We ran PET-OMat-S (machine-learned potential) on Fe2Pt3Ni3 (P4mm) (+1% biaxial strain in the (001) plane) and found that its mean atomic volume is 13 Å3/atom.
When MoNb5CN5 (P3m1, no. 156) (at a pressure of 8 GPa) is calculated with DFT-PBEsol, the mean atomic volume is 10 Å3/atom.
When ordered In0.5Sc0.5N (P3m1, no. 156) (-1% uniaxial deformation along [1-100]) is calculated with MACE-MPA-0+D3(BJ) (machine-learned potential), the mean atomic volume is 15 Å3/atom.
We ran DFT-PBE on TaSiC2 (P3m1, no. 156) and found that its mean atomic volume is 12 Å3/atom.
When Ti2HfMoC4 (P2/m) (+2.4% uniaxial strain along [001]) is calculated with DFT-PBE, the mean atomic volume is 11 Å3/atom.
We ran GFN1-xTB (tight binding) on zincblende AlAs (F-43m, no. 216) (-1% (111) biaxial strain) and found that its mean atomic volume is 21 Å3/atom. Measurements on unstrained AlAs (F-43m) find a volume of 22.67 Å³/atom (diffraction).
We ran MACE-MPA-0 (machine-learned potential) on Cd2SbI (R-3m, no. 166) and found that its mean atomic volume is 31 Å3/atom.
When 2H-SnS2 is calculated with r2SCAN+D3(BJ), the mean atomic volume is 23 Å3/atom.